Computed values

HSE03 gives In₂Hf (P4/mmm, no. 123) a density of states N(E) averaged over approximately EF ± 0.4 eV of 0.582 states/eV per atom.

optPBE-vdW predicts that GaInO₃ II has a volume per atom of 12.1 Å³/atom. When GaInO3 (P63/mmc) is measured, the volume is 11.42 Å³/atom (diffraction).

r2SCAN predicts that BaSrCu4O6 (C2/m) has a mean nearest-neighbour (NN) distance of strontium for a coordination number of 8 of 2.683 Å and a mean nearest-neighbour (NN) distance of barium for a coordination number of 8 of 2.747 Å.

r2SCAN gives Ti3Al (P63/mmc) a bulk modulus K of 122 GPa. Measurements on it find a bulk modulus of 113 GPa.

BEEF-vdW predicts that Cd5S3Te2 (Imm2) (remark: doubtful: the gap is so narrow that the bands may be inverted) has a hole effective mass (harmonic mean over directions) of 0.467 mₑ.

PET-OMAD-S (machine-learned potential) gives Ta2Pd (P4/nmm) (+2.25% shear strain between [001] and [100]) (remark: without LO-TO splitting) a maximum zone-center phonon frequency (no LO-TO splitting) of 189 1/cm.

PBEsol predicts that CrVB₂ (Amm2, no. 38) (at 10 GPa) (remark: without LO-TO splitting) has a maximum zone-center phonon frequency (no LO-TO splitting) of 852 1/cm.

PET-OMat-S (machine-learned potential) gives Sn2Pb5Si (R3m) an enthalpy of formation of 0.29 eV atom⁻¹.

r2SCAN gives CoRuVSi₃ (R3m, no. 160) a volume per atom of 14.0 Å³/atom.

r2SCAN gives Sn₄Ge₃Si₃ (Imm2, no. 44) a unit cell dimension a of 4.198 Å, a lattice parameter b of 4.218 Å, a unit cell dimension c of 29.94 Å, a mass density of 4.867 g cm⁻³ and an avg. NN distance rNN of 2.548 Å.

r2SCAN gives SnPb₅Te₆ (C2/m, no. 12) a unit cell dimension a of 7.971 Å, a lattice parameter b of 13.81 Å, a unit cell dimension c of 7.974 Å, a mass density of 7.706 g cm⁻³, an avg. NN distance rNN of 3.229 Å and a ∠(a, c) of the conventional cell of 109.4 °.

HSE06 predicts that Zn₂Sr₃K (P4mm, no. 99) has a density of states N(E) averaged over approximately EF ± 0.2 eV of 0.841 states/eV per atom.

r2SCAN+D3(BJ) gives GaIn₃Te₂Se₂ (R3m, no. 160) (under +1.5% shear between [1-100] and [11-20]) a calculated minimum vertical band gap of 0.322 eV.

PET-MAD-S 1.6 (machine-learned potential) predicts that In₂TlRbSe₂ (P-1, no. 2) has a volume per atom of 31.3 Å³/atom.

r2SCAN predicts that In₂LaNaBr₆ (R3, no. 146) has a mass density of 3.926 g cm⁻³, an avg. NN distance rNN of 3.003 Å, a unit cell dimension a of 8.036 Å, a unit cell dimension c of 19.76 Å and a mean bond length between the Br site and its 4 nearest neighbours of 3.150 Å.

PBEsol gives Co₃N (P6₃22, no. 182) (under uniaxial strain of +1.5% in the [0001] direction) (remark: without LO-TO splitting) a maximum zone-center phonon frequency (no LO-TO splitting) of 586 1/cm.

HSEsol gives YPt3P (P4mm) (-3% biaxial strain in the (001) plane) a volume per atom of 16.2 Å³/atom.

MS-PBEl predicts that CaCsP (P4/nmm, no. 129) (at 4 GPa) has a volume per atom of 31.8 Å³/atom.

HSE06 gives Y2PtAg (Amm2) a wavenumber of the lowest-lying optical phonon at the Brillouin zone centre (negative if imaginary) of 76.34 1/cm.

r2SCAN+rVV10 predicts that PtZrHfSe₆ (P3m1, no. 156) ((0001) plane strained biaxially by -0.5%) has a unit cell dimension a of 3.726 Å, a unit cell dimension c of 17.93 Å, a mass density of 7.228 g cm⁻³, an avg. NN distance rNN of 2.619 Å, a shortest Hf–neighbor distance in the first coordination shell of 2.663 Å and a largest Hf–ligand distance in the first coordination shell of 2.664 Å.

PBEsol predicts that CsRb2ReO4 (I-4) (+0.8% biaxial strain in the (001) plane) (remark: without LO-TO splitting) has a maximum zone-center phonon frequency (no LO-TO splitting) of 844 1/cm.

PBEsol gives Pt₂Si (Immm, no. 71) (lattice fixed to that of Cu₂Si) (remark: without LO-TO splitting) a maximum zone-center phonon frequency (no LO-TO splitting) of 366 1/cm.

HSE06 predicts that Ti2MoRuN2 (Imm2) has a volume per atom of 11.6 Å³/atom.

r2SCAN+SOC predicts that PdSr₃Ba₂ (Immm, no. 71) has a density of states N(E) averaged over approximately EF ± 0.2 eV of 0.898 states/eV per atom.